Calculated properties

| compound | symmetry | system | measured | functional | theoretical bandgap energy [eV] |
|---|---|---|---|---|---|
| trigonal VCl<sub>3</sub> | P-31m, no. 162 | free-standing 2D crystal, 1-layer slab | VCl3 (R-3): band gap 2.08 eV (film, 1 layer, 4.3 K, scanning tunnelling spectroscopy) | DFT (LDA) | 0.00 |